tetragonal Ti₄Ca₂SrBaO₁₂ (space group I4/mmm, No. 139) was studied in PBE, where its electron effective mass m* equals 0.58 m₀.
Within PBEsol, chalcopyrite cadmium silicon arsenide is found to have an electron effective mass m* of 0.05 m₀.
ZrGeSi4N8 (space group Pm) was studied in GFN1-xTB (tight binding) (remark: doubtful), where its electron effective mass m* equals 3.62 m₀.
monoclinic Al₈P₅As₃ (space group Pm, No. 6) (in the Ga₈P₅As₃ lattice) was studied in PBE (remark: doubtful), where its electron effective mass m* equals 0.32 m₀.
Within optB88-vdW, orthorhombic SrH₄O₃ (space group Pmc2₁, No. 26) (biaxial ε_∥ = -0.8%, (100) plane) is found to have an electron effective mass m* of 0.48 m₀.
GaAl2BN4 (space group Pm) was studied in r2SCAN, where its electron effective mass m* equals 0.35 m₀.
Within r2SCAN, PbCdSe2 (space group R-3m) (at 1 GPa) is found to have an electron effective mass m* of 0.20 m₀.
Within r2SCAN, 10H-SiC (space group P3m1) (+3.6% uniaxial strain along [1-100]) is found to have an electron effective mass m* of 0.47 m₀. In the lab, unstrained SiC (alpha, wurtzite, P63mc) shows an electron mass of 0.6 m_e (300 K).
orthorhombic WSnO₅ (space group Pmn2₁, No. 31) (uniaxially strained by +0.8% along [001]) was studied in PBE, where its electron effective mass m* equals 0.72 m₀.
Within r2SCAN, rhombohedral ZnGeTi₂O₆ (space group R3, No. 146) (biaxial ε_∥ = -1%, (0001) plane) is found to have an electron effective mass m* of 2.01 m₀.
A sheet of GeSe (germanium selenide) (uniaxially strained by +0.75% along a shortest lattice vector) was studied in PBEsol, where its electron effective mass m* equals 0.20 m₀.
TaNbO5 (space group Pmm2) (+2% biaxial strain in the (001) plane) was studied in PBEsol, where its electron effective mass m* equals 0.53 m₀.
Within PBE, a sheet of SnS₂ (tin disulfide) is found to have an electron effective mass m* of 0.39 m₀.
Within LDA, rhombohedral GaInSc₂S₆ (space group R3, No. 146) is found to have an electron effective mass m* of 0.48 m₀.
monoclinic W₂SSe₃ (space group C2/m, No. 12) ([010]–[100] shear strain: +4.5%) was studied in SCAN (remark: doubtful), where its electron effective mass m* equals 0.51 m₀.
Within revPBE, wurtzite CuCl (space group P63mc) (+1.6% uniaxial strain along [1-100]) is found to have an electron effective mass m* of 0.29 m₀. As measured, unstrained CuCl (F-43m) has an electron mass of 0.5 m_e (quoted handbook value).
Within PBEsol, rhombohedral Al₂LuLaO₆ (space group R32, No. 155) is found to have an electron effective mass m* of 1.71 m₀.
Within GLLB-SC, CuPt-ordered Ga₂PAs (biaxial ε_∥ = +1.5%, (0001) plane) is found to have an electron effective mass m* of 0.07 m₀.
Within r2SCAN, orthorhombic MnCs₂Te₂ (space group Ibam, No. 72) is found to have an electron effective mass m* of 5.00 m₀.
Within r2SCAN+rVV10, monoclinic ZrCl₄ (zirconium tetrachloride) (space group P2/c, No. 13) (remark: doubtful) is found to have an electron effective mass m* of 3.23 m₀.
rhombohedral PbSiF₆ (lead fluorosilicate) (space group R3̄, No. 148) was studied in PBEsol, where its electron effective mass m* equals 0.85 m₀.
monoclinic SnGe₃Si₂N₈ (space group Pm, No. 6) was studied in WC, where its electron effective mass m* equals 0.31 m₀.
tetragonal SnTiCa₂O₆ (space group P4/mmm, No. 123) (at 9 GPa) was studied in PBEsol, where its electron effective mass m* equals 0.61 m₀.
gamma-nickel orthosilicate was studied in PBEsol, where its electron effective mass m* equals 0.95 m₀.